| Formula | Symmetry | System | Method | Remark | Result | measured |
|---|---|---|---|---|---|---|
| KMo2SbO8 | P-1, no. 2 | - | r2SCAN | - | atomic volume 15.5 A^3/atom | - |
| Li3Sn | P6_3/mmc, no. 194 | - | r2SCAN | - | calculated density 2.84 g/cm^3; energy relative to the most stable decomposition products 99 meV/atom; cohesive energy Ec 2.33 eV per atom; DOS at EF 0.47 per eV per atom | - |
| MnF4 | Pna2_1, no. 33 | - | r2SCAN+U | - | net magnetic moment μ 0.00 μ_B/atom | - |
| AuI2Cl | C2/m, no. 12 | - | r2SCAN+rVV10 | - | principal EFG component Vzz at I 107.58 10²¹ V/m²; ηQ(I) 0.07; highest ν_NQR(¹²⁷I) 536.4 MHz | - |
| Ni3InN | Pm-3m, no. 221 | - | PBEsol with the coupling to phonons | - | Sommerfeld coefficient 5.11 mJ/(mol K²) | - |
| IrSbS | Pca2_1, no. 29 | - | r2SCAN+rVV10 | - | atomic volume 18.5 A^3/atom | volume = 18.23 Å³/atom (diffraction) |
| SrAg2Si2 | I4/mmm, no. 139 | - | PBEsol, Reuss's bound at 300 K | - | Reuss-averaged bulk modulus at 300 K (PBEsol) 78 GPa | - |
| Ag2TiO3 | C2/m, no. 12 | - | r2SCAN with independent particles and HSE06's gap, at 589 nm | - | birefringence at 589 nm (if below the direct band gap) 0.054; refractive index at 589 nm (for photon energies below the direct gap) 2.59 | - |
| Li3Sb | Fm-3m | - | r2SCAN | - | highest conduction- or valence-band effective mass m* in any direction 0.36 m_0 | - |
| LuPaO4 | I4_1/amd, no. 141 | - | r2SCAN | - | atomic volume 12.5 A^3/atom | - |
| cristobalite-type BPO4 | I-4, no. 82 | - | a calculation of effective masses (r2SCAN on HSE06's structure, without spin-orbit coupling) | - | smallest principal effective mass of holes 5.22 m_0; largest principal effective mass of holes 5.88 m_0; separation ΔE between the top valence band and the next lower band at the hole band edge 0.00 eV; smallest vertical gap to the next band up among states near the conduction band edge 1.27 eV; minimum splitting between the top two valence bands near the VBM 0.00 eV | - |
| Li4WO5 | I4, no. 79 | - | r2SCAN+U | - | formation enthalpy -2.34 eV per atom | - |
| AgAl2 | I4/mmm, no. 139 | wavelength: 4000, thickness: 10 | PBEsol | - | minimum plasma energy over polarizations 9.24 eV; second-largest principal plasma energy ħω_p as a fraction of the largest 1; optical reflectance for 4000 nm light 97 %; localised surface plasmon Q factor (−ε1/ε2) for 4000 nm light 1.96; CIELAB L* 92; a* (+ red, − green) -2 | - |
| Cd(OH)2 | Cmc2_1, no. 36 | - | r2SCAN+D4 | - | formation enthalpy -1.16 eV per atom | Cd(OH)2 (P-3m1): formation enthalpy = -561.5 kJ/mol |
| Ba8AgP5 | I-4 | temperature: 300 | Boltzmann equation in PET-MAD, on a structure that the potential relaxed and DFT didn't | - | direction-averaged lattice thermal conductivity at 300 K from the phonon BTE with a machine-learning interatomic potential 1.13 W/(m K); BTE-calculated κ_latt in the direction of easiest heat flow at 300 K (ML interatomic potential) 1.19 W/(m K); Boltzmann-transport lattice thermal conductivity κl along the poorest-conducting direction at 300 K from a machine-learned force field 1.10 W/(m K); ratio of largest to smallest principal lattice thermal conductivity at 300 K from the phonon Boltzmann equation with a machine-learnt potential 1.08; average lattice thermal conductivity without isotope scattering at 300 K from the Boltzmann transport equation with a machine-learned interatomic potential 1.13 W/(m K); MLIP-BTE average phonon linewidth normalized by frequency at 300 K 3.1 % | - |
| RaAu2 | P6/mmm, no. 191 | - | r2SCAN | - | net magnetic moment μ 0.00 μ_B/atom | - |
| La6B2N7 | C2/m | - | r2SCAN+rVV10 | - | net transport spin polarization along the majority-spin direction 0.0 %; r.m.s. velocity on the Fermi surface 3.99 10⁵ m/s; ħω_p (minimum over directions) 0.59 eV; resistivity–mean free path product 92.0 10⁻¹⁶ Ω m²; minimum ρλ over the transport axes 40.3 10⁻¹⁶ Ω m²; ρ × λ (worst-case axis) 466.5 10⁻¹⁶ Ω m² | - |
| LiNi2P2 | I4/mmm | - | phonons alone in r2SCAN, at 300 K | - | electron λ_mfp (300 K, r2SCAN) 6.6 nm | - |
| KAg2TaS4 | I-42m, no. 121 | - | r2SCAN | - | formation enthalpy -0.87 eV per atom | - |
| Th2Mo2C3 | C2/m, no. 12 | - | r2SCAN | - | atomic volume 16.0 A^3/atom | - |
| SnF3 | R-3, no. 148 | - | r2SCAN+rVV10 with independent particles and HSE06's gap, where absorption reaches 1 per μm | by direct transitions alone, 0.27 eV above the indirect gap | absorption onset (α = 1 μm⁻¹) 4.71 eV | - |
| RbMoAsO6 | Ima2, no. 46 | - | r2SCAN | - | calculated density 4.81 g/cm^3; energy relative to the most stable decomposition products 21 meV/atom; cohesive energy Ec 4.75 eV per atom | - |
| LiBa2AgPo4 | P-4m2 | - | r2SCAN+rVV10 | - | formation enthalpy -1.11 eV per atom | - |
| SrPt2Ge2 | I4/mmm, no. 139 | - | PBE | - | atomic volume 20.7 A^3/atom | - |